Simulation summary

When FePdCo2 in I4/mmm, No. 139 is calculated with WC, the calculated band gap is 0.0 eV.
When Ca2Cd2AlAs in P-6, No. 174 is calculated with PBEsol, the density of states within about 0.4 eV of the Fermi level is 0.288 states/eV per atom.
We ran PET-MAD-S 1.6 (machine-learned potential) on C3GeSi6 in R3m and found that its elastic constant C44 is 84.75 GPa.
When Nb2W2Se7Te in Cm, No. 8 (+1.5% equibiaxial strain in (100)) is calculated with PBE+D3(BJ), the longest distance from Te to its first shell of neighbours is 2.790 Å and the strain normal to the (100) plane is -0.433 %.
When a 2D sheet of Sc2Se2Te (biaxial in-plane strain ε = +0.75%) is calculated with PBE, the calculated band gap is 0.6 eV.
When Si7Ge3Sn4 in Imm2, No. 44 is calculated with PET-OMat-S (machine-learned potential), the bulk modulus is 60 GPa.
When ordered NbS1.5Se0.5 in P3m1, No. 156 (+1% equibiaxial strain in (0001)) is calculated with LDA, the density of states within about 0.2 eV of the Fermi level is 0.902 states/eV per atom.
When In3Sc2AlN6 in P31m is calculated with LDA, the volume is 14 Å³ per atom.
When GdCo2SiC in Cmcm is calculated with PBE+U, the largest spin moment on one atom is 6.880 μB.
When CdZn3S2Te2 in P-4m2, No. 115 (+1.6% equibiaxial strain in (001)) is calculated with Stillinger-Weber (force field), the energy relative to the unstrained cell is 3.861 meV/atom and the mean in-plane stress, positive in tension is 1.489 GPa.
When HfLu in P-6m2 is calculated with MACE-MPA-0 (machine-learned potential), the formation energy is 0.1 eV per atom.
When a 2D sheet of MnBi2S4 (biaxial in-plane strain ε = +1%) is calculated with WC, the net magnetic moment is 0.7 μB per atom.
When unstrained ZnS (2H, P63mc) is measured, the band gap is 3.91 eV (2 K, gap at Gamma). We ran GW (G0W0 from PBE) on hexagonal ZnS (ε_[11-20] = -3%, uniaxial) and found that its calculated band gap is 3.3 eV.
We ran PET-OMAD-S (machine-learned potential) on Bi2VPO8 in I-4 and found that its bulk modulus is 137 GPa.
When ordered Nb0.5Ta0.5Al5 in R-3, No. 148 is calculated with r²SCAN, the formation energy is -0.2 eV per atom.
We ran PBE+U on CrMnP2O8 in P2_1/m, No. 11 and found that its volume is 12 Å³ per atom.
We ran PBE on ZnMn in Pm-3m and found that its net magnetic moment is 1.4 μB per atom.
We ran GW (G0W0 from PBE) on InGa2AlO6 in R3, No. 146 and found that its calculated smallest direct gap is 4.658 eV.
When In2GaP2Sb in Imm2 is calculated with LDA, the lowest optical phonon at the zone centre (negative if imaginary) is 60.51 cm⁻¹.
When ordered Mg0.5Hg0.5S in R3m, No. 160 is calculated with LDA, the hole mass (harmonic mean over directions) is 0.257 m_e, the shear modulus (Hill average) is 16.76 GPa, the Young's modulus (Hill average) is 46.21 GPa, the elastic constant C11 is 94.75 GPa and the elastic constant C12 is 54.87 GPa.
We ran LDA on ZrMoSe3Te in P3m1 (-2.4% biaxial strain in the (0001) plane, other dimensions held) and found that its density of states within about 0.2 eV of the Fermi level is 0.541 states/eV per atom.
We ran PBEsol on YSc2AlN4 in P2/m (-1.5% uniaxial strain along [010]) and found that its volume is 11 Å³ per atom.
We ran r²SCAN on Pb3Sn2ZnSe6 in P4mm, No. 99 (remark: doubtful: the gap is so narrow that the bands may be inverted) and found that its hole mass (harmonic mean over directions) is 0.125 m_e.
Experimentally, BaSe (Fm-3m) has a volume of 35.94 Å³/atom (diffraction). When B1 BaSe is calculated with PBE, the volume is 37 Å³ per atom.
We ran LDA on a 2D sheet of Zn2NBr (biaxial in-plane strain ε = -1%) and found that its lowest optical phonon at the zone centre (negative if imaginary) is 74.46 cm⁻¹.
When Ru5Co4Ni in P4/mmm, No. 123 is calculated with RPBE, the net magnetic moment is 0.7 μB per atom.
When WTi3Se5Te3 in P3m1, No. 156 (pressurized to 0.5 GPa) is calculated with rVV10, the lattice constant a is 3.554 Å, the lattice constant c is 26.34 Å, the density is 6.369 g/cm³, the mean distance to the nearest neighbour is 2.663 Å, the shortest distance from Se to its first shell of neighbours is 2.601 Å and the longest distance from Se to its first shell of neighbours is 2.616 Å.
Experimentally, unstrained Se (trigonal selenium, P3121) has a highest zone-centre phonon of 237 cm⁻¹ (single crystal, A1, Raman). We ran LDA on trigonal Se in P3_121, No. 152 (+3% equibiaxial strain in (0001)) (remark: doubtful: it relaxed to a cell whose proportions differ from the given one's by over 8%; without LO-TO splitting) and found that its highest zone-center phonon frequency is 204 cm⁻¹.
We ran LDA on Al3PAs2 in P3m1 and found that its volume is 22 Å³ per atom.
Experimentally, unstrained ZnSe (P63mc) has a volume of 22.39 Å³/atom (diffraction). When wurtzite ZnSe in P6_3mc, No. 186 (+2.4% equibiaxial strain in (10-10)) is calculated with PBE, the volume is 24 Å³ per atom.
As measured, CaIrO3 (Cmcm) has a volume of 11.31 Å³/atom (293 K, diffraction). When post-perovskite CaIrO3 is calculated with PBEsol, the volume is 11 Å³ per atom.
When a 2D sheet of ordered GaTe0.5Se0.5 (uniaxial strain ε_yy = +2%, y in-plane and ⊥ shortest lattice vector) is calculated with SevenNet-l3i5+D3(BJ) (machine-learned potential), the energy relative to the unstrained cell is 1.534 meV/atom and the uniaxial stress, positive in tension is 0.749 N/m.